Simulation summary

PET-OMat-S (machine-learned potential) run on Hg4Te3Se (P-43m) finished: volume per atom = 35.4 Å³ per atom
HSE06 run on VCoGa2 (P4/mmm) finished: formation energy per atom = -0.15 eV/atom
LDA run on Zr7Mo (P4/mmm), using the Ta7Mo cell parameters finished: N(E) within ~0.2 eV of E_F = 1.231 states/eV per atom
HSE06 run on Mo6RuCo (Pm-3) finished: calculated electronic band gap = 0.00 eV
PET-OMAD-S (machine-learned potential) run on In4Ga3Sb2As5 (R3m) finished: elastic constant C44 = 22.42 GPa, Poisson's ratio from the Hill-averaged bulk and shear moduli = 0.287, H_V (empirical estimate) = 3.946 GPa, longitudinal sound speed in the polycrystalline material = 3.972 km s⁻¹, polycrystalline shear wave velocity = 2.171 km s⁻¹, Debye temperature from elastic constants = 238.7 K
PBEsol run on Na3AlAs2 (Ibam) finished: formation energy per atom = -0.49 eV/atom
PBEsol run on Y2PdAg (P4/mmm) finished: electron-phonon resistivity at 300 K = 19.5 uOhm cm
r2SCAN50 run on Sb3AsO4F4 (P1) finished: calculated electronic band gap = 7.02 eV
LDA run on YTi2Rh3 (P4/mmm) (remark: doubtful) finished: N(E) within ~0.2 eV of E_F = 0.769 states/eV per atom
PBEsol run on K2ZrRuO6 (Fm-3m) finished: N(E) within ~0.2 eV of E_F = 0.483 states/eV per atom, arithmetic mean of the Voigt and Reuss shear moduli = 100.0 GPa, VRH-averaged elastic modulus E = 251.0 GPa, elastic constant C11 = 372.2 GPa, elastic constant C12 = 69.49 GPa, elastic constant C44 = 75.39 GPa
PBEsol+SOC run on Ni3Co (Pm-3m), on the lattice of Ni3Sn finished: N(E) within ~0.2 eV of E_F = 1.910 states/eV per atom, largest atomic spin magnetic moment = 1.875 Bohr magnetons, maximum absolute local orbital moment = 0.140 Bohr magnetons; vs measured: unstrained Ni3Co (alloy, Fm-3m): ordered moment = 1.9 μB (for Co, neutron diffuse scattering)
HSE06 run on Ba2SrCaTe4 (Cmmm) finished: calculated electronic band gap = 2.34 eV